Computed values

Ba2MoWO8 (P2/c), 2 + 2 superlattice
functional: DD-r2SCANH
calculated band gap: 7.1 eV

CrFeCoRu (Pmm2), (4+4) SL
functional: DFT-PBEsol
remark: doubtful
net magnetic moment μ: 0.1 μ_B/atom

CoSeS (Pmn21)
functional: DFT (r2SCAN)
average volume per atom: 16 Å3/atom

RbHTe (P21/m)
functional: hybrid DFT (HSE06)
average volume per atom: 36 Å3/atom

Mg2SeS (Pmc21), 1 + 1 superlattice
functional: DFT (r2SCAN)
electron band mass: 0.25 mₑ

Zn2SeS (P4/mmm), 1 + 1 superlattice
functional: WC
mean density of states in a window of roughly ±0.4 eV centred on EF: 0.314 states/eV per atom

LiPdCu6 (P4/nmm), 2 + 2 superlattice
functional: hybrid DFT (HSE06)
calculated band gap: 0.0 eV

Ag2CuNi (Cmmm), (1+1) SL
functional: DFT-PBEsol
average distance from Ni to its 11 nearest neighbors: 2.642 Å

ordered Ta0.5Nb0.5B2 (P6/mmm), (1+1) SL
functional: BEEF-vdW
compression modulus: 297 GPa

NaAgCd2In2S6 (Pc), (2+2) SL
functional: hybrid DFT (HSE06)
average volume per atom: 26 Å3/atom

SrO2 (C2/c)
functional: DFT (r2SCAN)
hole effective mass (harmonic mean over directions): 1.834 mₑ

LaTiGe (P4/nmm)
functional: DFT-PBEsol
density ρ: 6.440 g/cc
avg. NN distance rNN: 2.820 Å
unit-cell edge length a: 4.118 Å
unit cell dimension c: 7.887 Å
average distance from La to its 13 nearest neighbors: 3.427 Å
measured: a = 4.17, c = 8.09 Å (powder X-ray diffraction)

PdPtSe4 (P21/c), (1+1) SL
functional: DFT (LDA)
mean density of states in a window of roughly ±0.4 eV centred on EF: 0.582 states/eV per atom

GdLuO3 (P-3m1), (2+2) SL
functional: hybrid DFT (HSE06)
largest single-site spin moment (m_max): 6.841 μ_B

Pb2SeS (P4/nmm), 2 + 2 superlattice
functional: GW (G0W0 from r2SCAN)
calculated band gap: 0.7 eV
measured: PbS0.5Se0.5 (alloy, Fm-3m): band gap 0.33 eV (300 K)

Na2NiCuAs2 (P-6m2)
functional: AM05
mean density of states in a window of roughly ±0.4 eV centred on EF: 0.601 states/eV per atom